In the lab, In0.5Ga0.5N (alloy, wurtzite, P63mc) shows a band gap of 1.75 eV (film, 295 K, optical absorption).
Task: estimate the HSE result for ordered In0.5Ga0.5N in R3m, #160.
Answer: computed minimum direct band gap 1.255 eV